PET-OMAD-S+D3(BJ) (machine-learned potential) run on tetragonal carbon tetrachloride in I-42m, No. 121 finished: mean atomic volume = 23.8 Å^3/atom
AM05 run on orthorhombic lutetium sulfide in Pnma, No. 62 finished: computed lowest direct bandgap = 0.557 eV
DFT (r2SCAN) run on tetragonal AlMoOF2 in P4/mmm, No. 123, constrained to the MoInOF2 lattice (remark: doubtful) finished: total magnetic moment per atom = 0.23 μ_B/atom
PET-OMat-S (machine-learned potential) run on monoclinic Al2PtSr in P21/m, No. 11 finished: mean atomic volume = 22.3 Å^3/atom
DFT (r2SCAN) run on Hf5Ga2C3 in R-3m, +0.8% biaxial strain in the (10-10) plane finished: mean atomic volume = 15.6 Å^3/atom
HSEsol+SOC run on hexagonal ordered FrZn0.5Cd0.5As in P-6m2, No. 187, +0.5% biaxial strain parallel to (0001) finished: strain energy per atom = 0.536 meV atom⁻¹, direction-averaged in-plane stress σ_ip (positive for tension) = 0.527 GPa
PET-OMat-S (machine-learned potential) run on Hf5SnSi2 in I4/mcm finished: lowest ω_opt(Γ) (< 0 if imaginary) = 69.32 cm^-1
WC run on B19 PtTi, +1.5% [010] uniaxial strain finished: R at 589 nm = 49.08 %, RI at 589 nm = 3.458, extinction coefficient κ (λ = 589 nm) = 2.700, RI at 193 nm = 1.416, extinction coefficient κ (λ = 193 nm) = 2.460
MACE-MPA-0 (machine-learned potential) run on tetragonal Ni2RuAlC in P4/mmm, No. 123 finished: elastic stiffness constant C44 = 53.50 GPa, Poisson's ratio (Hill) = 0.328, longitudinal wave velocity of the polycrystalline aggregate = 6.172 km/s, isotropic aggregate V_S = 3.126 km/s, Debye characteristic temperature from elastic data = 463.0 K
DFT (r2SCAN) run on rhombohedral In5Ga2As2Sb5 in R3m, No. 160 finished: lattice parameter a = 4.463 Å, cell length c = 76.64 Å, mass density = 5.547 g/cc, mean NN distance = 2.677 Å, shortest Sb nearest-neighbour distance = 2.654 Å, d_max from Sb to its first coordination shell = 2.846 Å
SOGGA11 run on hexagonal manganese diboride in P6/mmm, No. 191 finished: electronic density of states near the Fermi level (within about 0.4 eV) = 0.309 states/eV per atom, highest spin moment of any atom = 2.471 Bohr magnetons, magnetocrystalline anisotropy energy (positive for an easy axis) = -0.015 meV atom⁻¹, magnetocrystalline anisotropy constant K (K > 0 for an easy axis) = -0.304 MJ/m³, m_L (most magnetic element) = 0.007 Bohr magnetons [observed: ordered moment = 2.6 μB (for Mn, 77 K)]
PET-OMat-S (machine-learned potential) run on tetragonal NiPd2HfGe2 in P-4m2, No. 115 finished: lowest ω_opt(Γ) (< 0 if imaginary) = 43.58 cm^-1
AM05 run on hexagonal PtAs in P63/mmc, No. 194 finished: ΔE_f = -0.26 eV/atom
MACE-MPA-0 (machine-learned potential) run on pyrite-type PbO2 in Pa-3, +3% uniaxial strain along [001] finished: mean atomic volume = 13.7 Å^3/atom [observed: unstrained PbO2 (P42/mnm): volume = 13.88 Å³/atom (diffraction)]
PET-OMat-S (machine-learned potential) run on CdZnTe2 in R3m finished: mean atomic volume = 32.9 Å^3/atom
DFT (r2SCAN) run on GeRuSi in Pnma finished: mean atomic volume = 14.8 Å^3/atom